formula	symmetry	case	method	cell volume per atom [A^3/atom]	measured
NiAl2O3(O2)	C2/c	-	r2SCAN+U	8.9	-
chabazite-type AlPO4	-	-	r²SCAN	22.9	AlPO4 (P3221): volume = 12.88 Å³/atom (298 K, diffraction)
AlCoO3	R3c, rhombohedral	-	r²SCAN	8.5	-
ScFeGeSe5	Pmn2_1, orthorhombic	-	r2SCAN+rVV10	24.4	-
GeW2S6	C2, monoclinic	-	r2SCAN+rVV10	20.2	-
VN	P-43m, cubic	no spin	r²SCAN	8.6	VN (Fm-3m): volume = 8.77 Å³/atom (diffraction)
Sr2SbF	Pmmn	-	r²SCAN	30.1	-
BeSrI4	I4_1/a, tetragonal	-	r²SCAN	36.3	-
Cu2RuS3	Pca21	-	r2SCAN+rVV10	14.3	-
FeMn3Sc2	Cmcm, orthorhombic	-	r²SCAN	16.0	-
HfAg2CaO4	P4_2/nnm, tetragonal	-	r²SCAN	20.1	-
LiMgZnCoMn2O8	Cmc21	-	r2SCAN+U	9.6	-
SiB2O5	Ama2, orthorhombic	-	r2SCAN+rVV10	13.7	-
Pd5NiTe	P4/mmm, tetragonal	-	r²SCAN	16.4	-
ZnHfN	Pc	-	r²SCAN	13.2	-
Be2ZnS3	Cmc2_1, orthorhombic	-	r2SCAN+rVV10	15.8	-
CoTi2WN5	Cm	-	r²SCAN	10.6	-
Cu2SrF6	C2/c, monoclinic	-	r²SCAN	13.5	-
ZrScAg3Te5	P-1, triclinic	-	r2SCAN+rVV10	26.7	-
TaYF8	Pc, monoclinic	-	r2SCAN+rVV10	12.4	-
Sn3GaS7	P-1, triclinic	no spin	r2SCAN+rVV10	22.7	-
Cu3CdSbS5	P3	-	r2SCAN+rVV10	20.2	-
TiPtTe3	R3m, rhombohedral	-	r2SCAN+rVV10	25.2	-
SnMg3P2Se2	Pmc2_1, orthorhombic	-	r2SCAN+rVV10	25.4	-
Al9P	Pm	no spin	r²SCAN	17.3	-
Fe2Sc2OF10	Fmmm	-	r2SCAN+U	15.9	-
K8MnGa4Al3O20H4	P1, triclinic	-	r²SCAN	14.9	-
AlZnMn2	P4/mmm, tetragonal	-	r²SCAN	13.8	-
Nb3Si2	P4/mbm, tetragonal	-	r²SCAN	15.9	-
Bi2CuInO6	C2/m	-	r2SCAN+rVV10	13.5	-
Zn3CuMg	P-3m1, trigonal	-	r²SCAN	14.7	-
Mo4TcO14	P3m1	-	r2SCAN+U	16.4	-